Calculations on cubic intermetallic Li2PdCd [Fm-3m] with r2SCAN yield an average DOS within approximately ±0.2 eV of the Fermi level of 0.312 states/eV per atom and an average Fermi velocity of 9.385 10⁵ m/s.

With PBE, we obtain for HfZrTi2Si4 [Pm] (+3% uniaxial strain along [001]) an average DOS within approximately ±0.2 eV of the Fermi level of 0.332 states/eV per atom, an E(ε) − E(0) of 7.027 meV/atom and a uniaxial tensile stress (negative in compression) of 4.553 GPa.

Calculations on trigonal VNbN2 (vanadium niobium nitride) [P3m1] with PBE yield an average DOS within approximately ±0.2 eV of the Fermi level of 0.551 states/eV per atom and an average Fermi velocity of 2.613 10⁵ m/s.

Calculations on rock salt HfN [Fm-3m] with AM05 yield an average DOS within approximately ±0.2 eV of the Fermi level of 0.301 states/eV per atom, an average Fermi velocity of 10.97 10⁵ m/s, a shear modulus (VRH average) of 168.9 GPa, an E_VRH of 424.5 GPa, a C11 of 650.3 GPa and a C12 of 110.6 GPa. In the lab, it shows a shear modulus of 202 GPa (cubic), a Young's modulus of 530 GPa (fcc), a C11 of 679 GPa (295 K, neutron scattering) and a C12 of 119 GPa (rock salt).

With TPSS, we obtain for tetragonal Sr2TiBiO6 (strontium titanium bismuth oxide) [P4/mmm] (remark: doubtful) an average DOS within approximately ±0.2 eV of the Fermi level of 0.066 states/eV per atom.

With LDA, we obtain for orthorhombic GaAlNAs [Pmm2] an average DOS within approximately ±0.2 eV of the Fermi level of 0.147 states/eV per atom.

Calculations on tetragonal Sr2TiNbO6 (strontium titanium niobium oxide) [P4/mmm] (biaxial ε∥ = +1.2%, (110) plane) with PBEsol yield an average DOS within approximately ±0.2 eV of the Fermi level of 0.213 states/eV per atom, an E(ε) − E(0) of 4.021 meV/atom and a ⟨σ∥⟩ (tension positive) of 4.546 GPa.

Calculations on rhombohedral PdNiSi4 (palladium nickel silicide) [R-3m] with PBE yield an average DOS within approximately ±0.2 eV of the Fermi level of 0.346 states/eV per atom.

With PBEsol, we obtain for rhombohedral intermetallic Ta4Mo2RuCo [R-3m] (biaxial ε∥ = +1%, (0001) plane) an average DOS within approximately ±0.2 eV of the Fermi level of 0.468 states/eV per atom, a degree of spin polarisation around EF of 43.40 %, a largest atomic spin magnetic moment of 1.038 μ_B, an E(ε) − E(0) of 3.574 meV/atom and a ⟨σ∥⟩ (tension positive) of 3.936 GPa.

Calculations on hexagonal intermetallic BaAu2 [P6/mmm] with PBE+D3 (remark: doubtful) yield an average DOS within approximately ±0.2 eV of the Fermi level of 0.307 states/eV per atom.

Calculations on orthorhombic ordered TiNb0.5Ta0.5Si2 [Pmmm] (biaxial ε∥ = -0.8%, (010) plane) with rSCAN (remark: doubtful: the k-mesh, or the interpolation on it, may be too coarse) yield an average DOS within approximately ±0.2 eV of the Fermi level of 0.457 states/eV per atom.

Calculations on rhombohedral intermetallic CoNiSn4 [R-3m] with LDA yield an average DOS within approximately ±0.2 eV of the Fermi level of 0.389 states/eV per atom.

With PBEsol, we obtain for tetragonal TiTaNbN3 (titanium tantalum niobium nitride) [I4mm] (with the lattice vectors of TiTaNbC3) an average DOS within approximately ±0.2 eV of the Fermi level of 0.473 states/eV per atom, a Drude plasma energy ħω_p averaged over directions of 8.900 eV, a ħω_p,ab of 9.380 eV, an intraband plasma energy for polarisation parallel to the c axis of 7.854 eV, a mean ρ0 × λ over crystal directions of 5.267 10⁻¹⁶ Ω m² and a ρ0λ within the basal plane of 4.809 10⁻¹⁶ Ω m².

Calculations on rhombohedral Hf5C2N3 [R-3m] ((0001) plane strained biaxially by +2.4%, remaining dimensions unchanged) with optB88-vdW yield an average DOS within approximately ±0.2 eV of the Fermi level of 0.237 states/eV per atom.

Calculations on orthorhombic intermetallic Ni3Cu3Sn2 [Amm2] with PBEsol yield an average DOS within approximately ±0.2 eV of the Fermi level of 0.514 states/eV per atom.

With PBEsol, we obtain for rhombohedral InGaNSb [R3m] (under uniaxial strain of -1.6% in the [0001] direction) an average DOS within approximately ±0.2 eV of the Fermi level of 0.214 states/eV per atom and a uniaxial tensile stress (negative in compression) of -1.722 GPa.

With PBE, we obtain for A15 Mo3Ga [Pm-3n] ((001) plane strained biaxially by +2%, remaining dimensions unchanged) an average DOS within approximately ±0.2 eV of the Fermi level of 0.503 states/eV per atom, an E(ε) − E(0) of 19.06 meV/atom and a ⟨σ∥⟩ (tension positive) of 9.934 GPa.

Calculations on tetragonal intermetallic CoPtAl2 [P4/mmm] with SCAN yield an average DOS within approximately ±0.2 eV of the Fermi level of 0.298 states/eV per atom, an average Fermi velocity of 7.513 10⁵ m/s, a degree of spin polarisation around EF of 12.79 % and a largest atomic spin magnetic moment of 1.033 μ_B.

Calculations on trigonal intermetallic Ru3Ir [P-3m1] (biaxial ε∥ = -1%, (11-20) plane) with PBEsol yield an average DOS within approximately ±0.2 eV of the Fermi level of 0.786 states/eV per atom, an E(ε) − E(0) of 6.797 meV/atom and a ⟨σ∥⟩ (tension positive) of -7.891 GPa.

Calculations on TiC [P63mc] with PBEsol yield an average DOS within approximately ±0.2 eV of the Fermi level of 0.126 states/eV per atom.

Calculations on MgZr2As3Cl [P4/mmm] with LDA (VWN) yield an average DOS within approximately ±0.2 eV of the Fermi level of 0.309 states/eV per atom.

With LDA, we obtain for alpha-AuTi3 an average DOS within approximately ±0.2 eV of the Fermi level of 1.588 states/eV per atom.

With LDA, we obtain for β-FeB [Pnma] (spins alternating (010) planes) an average DOS within approximately ±0.2 eV of the Fermi level of 0.982 states/eV per atom and a largest atomic spin magnetic moment of 0.888 μ_B. When FeB (Pnma) is measured, the ordered moment is 1.1 μB (for Fe, 4 K, magnetisation).

Calculations on tetragonal Pt5HgP (platinum mercury phosphide) [P4/mmm] ((001) plane strained biaxially by +3.6%, remaining dimensions unchanged) with PBE yield an average DOS within approximately ±0.2 eV of the Fermi level of 0.592 states/eV per atom, an E(ε) − E(0) of 54.58 meV/atom and a ⟨σ∥⟩ (tension positive) of 13.26 GPa.